formula & space group & system & functional & remark & result & expt. \\
\hline
VLaGe3 & P6_3/mmc, no. 194 & - & PBE & - & DOS near EF (about ±0.2 eV) 0.492 states/eV per atom & - \\
CaCu5-type Co5Y & - & (0001)-plane biaxial strain: -1% & LDA & - & DOS near EF (about ±0.2 eV) 1.739 states/eV per atom; spin polarisation in the vicinity of the Fermi level -62.51 %; largest atomic spin magnetic moment 1.393 μ_B & unstrained Co5Y (P6/mmm): ordered moment 1.48 μB (for Co, 290 K, neutron powder diffraction) \\
ordered CsBa1.5Sr1.5 & R3m, no. 160 & - & r2SCAN & - & DOS near EF (about ±0.2 eV) 1.651 states/eV per atom & - \\
ordered Hf1.5Ti0.5N & Amm2, no. 38 & - & r2SCAN & - & DOS near EF (about ±0.2 eV) 0.406 states/eV per atom & - \\
fcc Ir & Fm-3m & - & PBE & - & DOS near EF (about ±0.2 eV) 0.936 states/eV per atom; average electron speed at the Fermi level 7.768 10⁵ m/s; Voigt–Reuss–Hill shear modulus 221.9 GPa; VRH Young's modulus 549.8 GPa; elastic tensor component C11 589.6 GPa; elastic tensor component C12 231.4 GPa & shear modulus 220 GPa (298 K), Young's modulus 515 GPa (fcc), C11 600 GPa (fcc, single crystal, 298 K), C12 242 GPa (single crystal, 300 K) \\
Mn4N (tetramanganese nitride) & Pm-3m, no. 221 & - & r2SCAN & - & DOS near EF (about ±0.2 eV) 0.817 states/eV per atom; spin polarisation in the vicinity of the Fermi level 39.05 %; largest atomic spin magnetic moment 3.432 μ_B & ordered moment 0.9 μB (for Mn, face-centre site) \\
Nb2Ta2CN3 & P-6m2, no. 187 & (0001)-plane biaxial strain: -0.8% & PBE & doubtful & DOS near EF (about ±0.2 eV) 0.400 states/eV per atom; total energy per atom referenced to zero strain 2.188 meV atom⁻¹ & - \\
ordered WS1.5Se0.5 & P3m1, no. 156 & - & r2SCAN & doubtful & DOS near EF (about ±0.2 eV) 0.330 states/eV per atom & - \\